At the PET-OMat-S (machine-learned potential) level, GaNbCGe (space group P3m1) (remark: without LO-TO splitting) shows a highest zone-center phonon frequency of 812 cm⁻¹.
At the DFT-PBEsol level, tetragonal Mg2SSe (space group P4/mmm, No. 123) (uniaxial strain ε = +1.5% along [110]) (remark: without LO-TO splitting) shows a highest zone-center phonon frequency of 270 cm⁻¹.
At the GFN1-xTB (tight binding) level, tetragonal PtS (space group P42/mmc, No. 131) (remark: doubtful: it relaxed to a cell whose proportions differ from the given one's by over 8%; without LO-TO splitting) shows a highest zone-center phonon frequency of 368 cm⁻¹.
At the DFT-PBE level, ferroelectric LiTaO3 (uniaxial strain ε = +1.5% along [11-20]) (remark: without LO-TO splitting) shows a highest zone-center phonon frequency of 881 cm⁻¹.
At the DFT-PBEsol level, tetragonal Li2PdH4 (space group I4/mmm, No. 139) (remark: without LO-TO splitting) shows a highest zone-center phonon frequency of 1902 cm⁻¹.
According to DFT-PBEsol, cubic ZrSiO4 (space group F-43m, No. 216) (remark: without LO-TO splitting) has a highest zone-center phonon frequency of 1049 cm⁻¹. In experiments on ZrSiO4 (zircon, tetragonal, I41/amd), the highest zone-centre phonon is 1008 cm⁻¹ (Raman spectroscopy).
According to PET-OMAD-S (machine-learned potential), monoclinic K2WO4 (space group C2/m, No. 12) (under biaxial strain of -0.8% in the (001) plane) (remark: without LO-TO splitting) has a highest zone-center phonon frequency of 918 cm⁻¹. In experiments on unstrained K2WO4 (C2/m), the highest zone-centre phonon is 927 cm⁻¹ (powder, Raman spectroscopy).
According to PET-OMAD-S (machine-learned potential), tetragonal TiZrN2 (space group P4/mmm, No. 123) (remark: without LO-TO splitting) has a highest zone-center phonon frequency of 578 cm⁻¹.